First-principles data

Ag1 N1 Ti2 Zr1 (space group P4/mmm), uniaxially strained by +1% along [110]
functional: PET-OMAD-S (machine-learned potential)
ΔE vs. the undeformed cell: 0.949 meV per atom
tension-positive uniaxial stress: 2.090 GPa

C1 Ti1 V2 (space group Cmcm)
functional: PET-OMat-S (machine-learned potential)
remark: without LO-TO splitting
maximum zone-center phonon frequency (no LO-TO splitting): 536 1/cm

Ni2Cu2Sn (space group I4mm)
functional: PBEsol
computed bandgap energy: 0.0 eV

Ga1 Rh1 Ti1 V1 (space group F-43m)
functional: HSE06
cell volume per atom: 14 Å³/atom

H2InI3Br2 (space group P1)
functional: PBEsol+D3(BJ)
remark: doubtful
conduction-band effective mass: 0.64 m0

Cr1 F6 Ni1 (space group R-3)
functional: r2SCAN
largest on-site spin moment: 1.824 Bohr magnetons

boron phosphide (space group R-3m)
functional: PBEsol
cell volume per atom: 12 Å³/atom
experimental value: BP (F-43m): volume 11.77 Å³/atom (diffraction)

S7 Se1 Sn3 Zr1 (space group P3m1)
functional: rVV10
bulk modulus B: 37 GPa

Ga1 In1 Zr2 (space group P4/mmm)
functional: PET-OMat-S (machine-learned potential)
bulk modulus B: 96 GPa

Cd1 Hg1 Se4 Zn2 (space group P3m1), 4 GPa
functional: WC
remark: doubtful: the gap is so narrow that the bands may be crossed or inverted
computed direct band gap: 0.131 eV

1T-titanium diselenide
functional: r²SCAN+D3(BJ)
DOS within ~0.2 eV of E_F: 0.247 states/eV per atom
⟨v_F⟩: 3.331 10⁵ m/s

Pb1 Se2 Zn1 (space group I-42d)
functional: PBEsol
remark: without LO-TO splitting
maximum zone-center phonon frequency (no LO-TO splitting): 226 1/cm

Ga1 H2 N1 (space group R3m)
functional: RS-DDH
computed bandgap energy: 5.6 eV

Al1 Br6 In1 Ra1 (space group R3)
functional: PET-MAD-S 1.6+D3(BJ) (machine-learned potential)
ΔE_f: -1.6 eV atom⁻¹

cubic Laves phase TiCr2
functional: PBEsol
cell volume per atom: 13 Å³/atom
experimental value: TiCr2 (P63/mmc): volume 14.05 Å³/atom (diffraction)

CrP (space group I41md)
functional: CHGNet 0.3.0 (machine-learned potential)
lowest zone-center optical phonon frequency (negative if imaginary): 85.35 1/cm